Simulation summary

Q: What does PET-OMAD-S (machine-learned potential) give for A15 Ti3Sb?
A: The V/N is 17.1 A^3/atom.
Measurements on it find a volume of 17.76 Å³/atom (diffraction).

Q: What does LAK give for Ge7 Pb1 (No. 156)?
A: The V/N is 26.7 A^3/atom.